Computed values

| Compound | Symmetry | Case | Functional | Remark | Result | measured |
|---|---|---|---|---|---|---|
| Rb4CuAu3O8 | Cm | at 1.5 GPa | HSE | doubtful: two programs disagree under PBEsol | computed bandgap energy 2.5 eV | - |
| MgZn2S2Se | I4mm | - | DFT-LDA | doubtful: it includes the strain energy of another functional's geometry | formation energy -0.9 eV per atom | - |
| KAgO2 | Pmmm | - | HSE | - | V/N 16 Å³/atom | - |
| Mg2ScN | R-3m | - | DFT-LDA | - | V/N 17 Å³/atom | - |
| H4SnNCl3 | R3 | on the lattice of H4SnNBr3 | PBEsol+D3(BJ) | - | electron band mass 0.65 m_e | - |
| KInS | Cmcm | - | r²SCAN | - | V/N 29 Å³/atom | - |
| TiMnPd6 | P4/mmm | - | GGA-PBEsol | - | magnetic moment per atom 0.5 μB per atom | - |
| Ti2IrPtNi2Al2 | P-4m2 | - | r²SCAN | - | electronic DOS in a window of about ±0.2 eV centered on the Fermi energy 0.771 states/eV per atom | - |
| PbSeS | P4/mbm | - | SevenNet-l3i5 (machine-learned potential) | - | V/N 26 Å³/atom | - |
| Pt2PdMn3 | P3m1 | - | HSE12 | not the ground state | electronic DOS in a window of about ±0.2 eV centered on the Fermi energy 0.353 states/eV per atom; spin polarisation of the electronic states near the Fermi level -23.53 %; highest spin magnetic moment among all atomic sites 4.441 μB | - |
| Cu3SbS4 | P-43m | P-43m order | GGA-PBEsol | - | V/N 19 Å³/atom | Cu3SbS4 (I-42m): volume = 19.49 Å³/atom (diffraction) |
| TaMoS2Se2 | - | sheet, +4% uniaxial strain along a shortest lattice vector, other dimensions held | BEEF-vdW | - | electronic DOS in a window of about ±0.2 eV centered on the Fermi energy 0.521 states/eV per atom; elastic strain energy 16.17 meV atom⁻¹; in-plane uniaxial stress (+ tensile, − compressive) 3.847 N/m | - |
| C6H8Cl6Cu2N4 | P-1 | - | HSE06+D3(BJ) | not the ground state | computed bandgap energy 2.5 eV | - |
| RbPbRhF6 | F-43m | at 2 GPa | OFR2 | - | V/N 14 Å³/atom | - |
| MgZnGaAl2 | I4mm | - | r²SCAN | - | computed bandgap energy 0.0 eV | - |
| La2Pd3PtAgGa3 | Cm | -2% biaxial strain in the (001) plane | GGA-PBEsol | - | electronic DOS in a window of about ±0.4 eV centered on the Fermi energy 0.496 states/eV per atom; elastic strain energy 3.893 meV atom⁻¹; ⟨σ∥⟩ (tension positive) -2.033 GPa | - |
| ordered In0.2Al0.4Ga0.4Sb | Cm | Cm order | GGA-PBEsol | - | V/N 30 Å³/atom | - |
| RbKZnSe | F-43m | - | AM05+U | - | C44 11.01 GPa; Poisson's ratio νH in the Hill approximation 0.257; vL (polycrystal) 2.821 km/s; aggregate shear-wave velocity VS 1.612 km/s; elastic Debye temperature θD 166.9 K | - |
| Sc2InGa2N5 | P-1 | P-1 order with 44% unlike pairs | GGA-PBEsol | - | formation energy -0.8 eV per atom | - |
| MgCd2Zn3Te6 | Pmm2 | - | r²SCAN | - | formation energy -0.6 eV per atom | - |
| C9H8BrNO2 | P-1 | at 4 GPa | r²SCAN+D3(BJ) | doubtful: the cell isn't fully relaxed | V/N 9 Å³/atom | C9H8BrNO2 (P-1) at ambient pressure: volume = 11.08 Å³/atom (296 K, diffraction) |
| Pd8Sn2Bi | C2/m | -1.6% uniaxial strain along [100] | r²SCAN | - | lattice constant a 14.56 Å; b-axis length 4.125 Å; c-axis lattice parameter 6.508 Å; mass per unit volume 11.58 g/cm³; mean distance to the closest neighbouring atom 2.681 Å; smallest first-neighbour distance of tin 2.664 Å | - |
| C28H22O2S4 | P2_1/c | at 4 GPa | DFT-LDA | - | computed minimum direct energy gap 1.197 eV | - |
| Ti3Co2PdSi3 | Cm | - | PET-OMat-S (machine-learned potential) | without LO-TO splitting | maximum zone-center phonon frequency (no LO-TO splitting) 399 cm⁻¹ | - |
| Cu3Ag | Pmmn | - | MACE-MPA-0 (machine-learned potential) | - | incompressibility 114 GPa | - |
| PbSbSe2I | C2/m | at 1.5 GPa | GGA-PBEsol | - | directionally averaged hole effective mass (harmonic mean) 0.465 m_e | - |
| Rh8Ag | I4/mmm | - | SevenNet-0 (machine-learned potential) | doubtful: it relaxed to a cell whose proportions differ from the given one's by over 8% | formation energy 0.1 eV per atom | - |
| V2MoO8 | Cmm2 | +1% biaxial strain in the (010) plane | r²SCAN | - | V/N 13 Å³/atom | unstrained V2MoO8 (Cmm2): volume = 13.18 Å³/atom (diffraction) |
| Ga4Al2AsSb5 | C2 | +1% biaxial strain in the (001) plane, other dimensions held | GGA-PBEsol | - | computed minimum direct energy gap 0.277 eV | - |
| scheelite-type lead tungstate | I4_1/a | - | GGA-PBEsol | - | V/N 15 Å³/atom | volume = 14.99 Å³/atom (290 K, diffraction) |
| Sr2In2O2S3 | C2/m | - | GGA-PBEsol | - | electron band mass 0.24 m_e | - |
| SnSSe | I2_12_12_1 | - | optB88-vdW | doubtful: it relaxed to a cell whose proportions differ from the given one's by over 8% | V/N 30 Å³/atom | - |